Simulation summary

t-ZrO2, -0.5% uniaxial strain parallel to [110] by PET-OMat-S (machine-learned potential) (remark: without LO-TO splitting) → ω_max(Γ) 625 cm⁻¹ [lab value: unstrained ZrO2 (tetragonal, P42/nmc): highest zone-centre phonon = 648 cm⁻¹ (powder, Raman spectroscopy)]
L12-ordered CoPd3, in the Pd3Ir lattice by PBE → average nearest-neighbor distance ⟨dNN⟩ 2.768 angstrom, average of the 12 shortest interatomic distances from the Co site 2.768 angstrom
corundum-type Ti2O3 by r2SCAN → mean atomic volume 10 Å^3/atom [lab value: volume = 10.53 Å³/atom (diffraction)]
TiTaRu2 (Fm-3m, #225), under 12 GPa pressure by r2SCAN → average Fermi velocity 3.869 10⁵ m/s
Pd2Au2In3Sn (Amm2), +1.2% uniaxial strain along [001] by PBEsol → mean atomic volume 20 Å^3/atom
HfZrO4 (Pmmn, #59) by LDA → computed smallest direct gap 4.094 eV
PdAuSn8 (C222, #21) by SevenNet-0 (machine-learned potential) → compression modulus 49 GPa
InGaAl2N4 (Pm, #6) by HSEsol → computed smallest direct gap 2.855 eV